Calculated properties

monoclinic KBiO2 in C2/c; a calculation of effective masses (r2SCAN on HSE06's structure, without spin-orbit coupling); m*e along the lightest axis 0.51 m0; largest principal value of the conduction-band effective mass tensor 1.56 m0; DOS effective mass of electrons mde 0.77 m0; CB to CB+1 separation ΔE at the CBM k-point 1.62 eV; smallest splitting between the lowest and next conduction bands near the conduction band minimum 1.46 eV; absolute CBM offset between spin channels 0.00 eV
rhombohedral CdPdCl6 in R3; r2SCAN+rVV10; crystal density 3.69 g cm⁻³; cohesive energy Ec 2.63 eV per atom
GdPt2BeSi in I4mm; PBE; crystal density 11.91 g cm⁻³; energy relative to the most stable decomposition products 29 meV atom⁻¹; cohesive energy Ec 5.57 eV per atom; DOS at the Fermi level 0.42 per eV per atom
K3Cr4F12 in R-3m; r2SCAN+U+rVV10; largest site-resolved magnetic moment 3.14 μB; net magnetization 0.57 T; energy by which FM order is favored over the best competing order 3 meV per magnetic atom
Sr2PbSnS4 in P2/m; r2SCAN+rVV10; magnetization M 0.00 μB/atom
VCr2C2 in Cmcm, no spin; r²SCAN; formation enthalpy -0.12 eV per atom
FeCo2Ir2 in R-3m; r²SCAN; V/N 12.8 Å3/atom
enargite-type copper selenophosphate; HSE06; calculated minimum direct energy gap 1.10 eV; vs measured: band gap = 1.35 eV (optical band gap)
rhombohedral HfVAl in R-3m, nonmagnetic calculation; r²SCAN; crystal density 8.44 g cm⁻³; cohesive energy Ec 5.17 eV per atom; DOS at the Fermi level 0.868 per eV per atom
Ba3TiS5 in I4/mcm; PBE; formation enthalpy -1.92 eV per atom
orthorhombic Cu(OH)F (copper hydroxyfluoride) in P212121; r2SCAN+rVV10; V/N 8.5 Å3/atom; vs measured: Cu(OH)F (P21/c): volume = 9.87 Å³/atom (diffraction)
antifluorite lithium telluride; r2SCAN+rVV10; magnetization M 0.00 μB/atom
rhombohedral Bi2Zr5S13 in R-3m; r2SCAN+rVV10; magnetization M 0.00 μB/atom
chalcopyrite silver aluminum telluride; r²SCAN; crystal density 5.27 g cm⁻³; energy relative to the most stable decomposition products -49 meV atom⁻¹; cohesive energy Ec 3.19 eV per atom
rhombohedral Ag2S (silver sulfide) in R-3m; HSE06; calculated bandgap energy 2.05 eV; vs measured: Ag2S (P21/c): band gap = 1.0 eV (300 K)
orthorhombic La3Sn3Ge2 in Cmcm; r²SCAN; V/N 27.2 Å3/atom
tetragonal NaBeP in P4/nmm; HSEsol; V/N 15.4 Å3/atom
orthorhombic K2PdAs2 in Cmcm; PBE; V/N 29.2 Å3/atom
monoclinic Ca3C2O5(SO4)2 in P2; r²SCAN; formation enthalpy -2.20 eV per atom
Rb2CaTa2O7 in I4/mmm; HSE06; calculated bandgap energy 3.60 eV
monoclinic Ba4S3I2 in C2/m; r2SCAN+rVV10; calculated bandgap energy 2.87 eV
trigonal BaFe2O4 (barium monoferrite) in P-31m; PBE; crystal density 4.70 g cm⁻³; energy relative to the most stable decomposition products -85 meV atom⁻¹; cohesive energy Ec 5.32 eV per atom; vs measured: BaFe2O4 (hexagonal, P63/mmc): density = 4.78 g/cm³ (298 K, X-ray)
hexagonal LiMgB in P63/mmc; r²SCAN; crystal density 1.50 g cm⁻³; energy relative to the most stable decomposition products 66 meV atom⁻¹; cohesive energy Ec 3.25 eV per atom; DOS at the Fermi level 0.26 per eV per atom
monoclinic CuCdBr3 in Cc; r2SCAN+rVV10; V/N 27.6 Å3/atom